When AgTa4S8 (P3m1) is calculated with r²SCAN, the density is 6.69 g/cm³, the energy above competing phases is 98 meV/atom, the cohesive energy is 5.51 eV/atom and the states at Fermi level is 0.33 per eV per atom.
We ran HSE on Cs2CuSbSe4 (I-4) and found that its calculated band gap is 1.5 eV.
We ran HSE on Sb3AsS4Br3Cl (P1) and found that its calculated band gap is 2.4 eV.
We ran r²SCAN on Zn4B6O13 (I-43m) and found that its volume is 9 Å³ per atom. As measured, it has a volume of 9.07 Å³/atom (20 K, diffraction).
We ran r²SCAN+rVV10 on Ta7Se4S9 (R3) and found that its bulk modulus is 77 GPa.
We ran r²SCAN on NbGa3 (I4/mmm) and found that its bulk modulus is 137 GPa.
We ran HSE on HfGeO4 (I4_1/a) and found that its calculated least direct gap is 6.40 eV, its calculated band gap with spin-orbit coupling is 6.22 eV, its density is 8.46 g/cm³ and its energy above competing phases is -17 meV/atom.
When the (010) surface of CaLu2Rh2GeSi2 (Cmcm) is calculated with r²SCAN, the surface energy is 0.7 J/m².
When monoclinic TaLaO4 (P2_1/c) is calculated with r²SCANh, the formation energy is -3.5 eV per atom.
We ran r²SCAN+U on Ni(BF4)F (I-4) (remark: the magnetic order is undecided) and found that its magnetic moment is 0.3 μB per atom.
We ran r²SCAN on Al8ZnPt4Ni6Ti (I-4) and found that its volume is 13 Å³ per atom.
We ran r²SCAN on the (10-11) surface of Pt6Sb (P63/m) and found that its work function is 4.8 eV.
When Mg3CdTe4 (I-42m) is calculated with HSE, the calculated band gap is 2.9 eV. As measured, Mg3CdTe4 (alloy, F-43m) has a band gap of 2.8 eV (film).
When Rh2YK3Te6 (C2/m) is calculated with HSE, the calculated band gap is 1.1 eV.
When AlLiK2As2 (P-4m2) is calculated with r²SCAN+rVV10, the formation energy is -0.8 eV per atom.
When the (130) surface of B4O3N2 (Cm) is calculated with r²SCAN (remark: may be polar), the surface energy is 2.0 J/m².
We ran r²SCAN on TlPd3Fe (Cmmm) (remark: the magnetic order is undecided) and found that its largest atomic moment is 3.47 μB, its magnetisation is 0.56 T, its size of the spin polarisation at Fermi level is 37 % and its lead of parallel spins over the best other order is 1 meV per magnetic atom.
We ran r²SCAN+rVV10 on Gd3KO2NI3 (C2/m) and found that its formation energy is -2.5 eV per atom.
We ran r²SCAN on Al7Ag5Ca (Imm2) and found that its root-mean-square Fermi velocity is 8.26 10⁵ m/s, its plasma frequency along a is 5.16 eV, its plasma frequency along b is 4.69 eV and its plasma frequency along c is 4.49 eV.
When Sn5P6O24 (R3) is calculated with r²SCAN, the formation energy is -2.2 eV per atom.
We ran r²SCAN on NiAg2Ba2O2Se2 (I4/mmm) and found that its volume is 20 Å³ per atom.
When Al2CuLiO4 (P-3m1) is calculated with r²SCAN, the magnetic moment is 0.0 μB per atom.
When Sn8AlIn14Zn8GdSb32 (P-4) is calculated with r²SCAN+rVV10, the bulk modulus is 47 GPa.
When Sc2Mo3O12 (R-3c) is calculated with HSE, the calculated least direct gap is 5.19 eV.